We ran MACE-MPA-0 (machine-learned potential) on rutile CrO2 and found that its mean atomic volume is 10.1 Å^3/atom. In experiments on it, the volume is 9.50 Å³/atom (diffraction).
When monoclinic HfZrO4 (P21) is calculated with PBEsol, the mean atomic volume is 11.1 Å^3/atom.
We ran PBE on tetragonal Mg3ZnO4 (I4/mmm) and found that its mean atomic volume is 9.7 Å^3/atom.
We ran PBE on trigonal Na3TaNb2O9 (P-3m1) and found that its mean atomic volume is 12.6 Å^3/atom.
When cubic Ag3Au5Zn8 (Pm-3m) is calculated with PBE, the mean atomic volume is 16.1 Å^3/atom.
We ran MACE-MPA-0 (machine-learned potential) on orthorhombic HInO2 (Pmn21) and found that its mean atomic volume is 10.4 Å^3/atom. Experiment gives it a volume of 9.80 Å³/atom (diffraction).
We ran rigid-ion Morse (force field) on K2NiF4-type Ba2ZrO4 and found that its mean atomic volume is 17.0 Å^3/atom. Experimentally, it has a volume of 17.16 Å³/atom (diffraction).
We ran PBEsol on trigonal CuGaSSe (P3m1) and found that its mean atomic volume is 20.5 Å^3/atom.